First-principles data

Formula, Space group, Method, Computed band gap [eV], experimental value
Ca₃ZnN₄, "P4/mmm, No. 123", r²SCAN, 0.00, -
Li₂BaPbF₆, "Fm-3m, No. 225", HSE06 with spin-orbit coupling, 5.80, -
Rb₂AuSb, "Cmcm, No. 63", HSE, 1.68, -
ScZr3N5, Cm, HSE, 2.37, -
Cs₂AgBiI₆ (cesium silver bismuth iodide), "P-3m1, No. 164", an optimally tuned hybrid with spin-orbit coupling, 2.94, -
KMnO₂, "P2₁/m, No. 11", HSE, 4.03, -
chalcopyrite-type NaPN₂, -, HSE, 6.17, -
PbBrCl (lead bromochloride), "P-62m, No. 189", G0W0 with spin-orbit coupling, 3.63, -
CuTe₂Br, "P2₁/c, No. 14", HSE, 1.29, "optical gap = 1.2 eV (single crystal, 298 K, spectral reflectance)"
NaZnAlAs₂, "P3m1, No. 156", HSE, 1.37, -
PbSb₂O₆ (lead metaantimonate), "P-31m, No. 162", HSE, 3.29, "band gap = 3.54 eV (powder, UV-vis diffuse reflectance)"
Tl₂S (thallium(I) sulfide), "P-3m1, No. 164", HSE, 0.00, Tl2S (R-3): band gap = 1.0 eV (approximate)
orthorhombic BaCu₂Se₂, -, HSE, 1.69, band gap = 1.63 eV (diffuse reflectance)
Cs₂CuVSe₄, "Fddd, No. 70", DD-r2SCANH with spin-orbit coupling, 2.24, -
NbTe₂IBr₅, "P-1, No. 2", HSE, 0.50, -
Ca₂SnTe₂I₂, "R-3m, No. 166", GGA-PBE, 1.62, -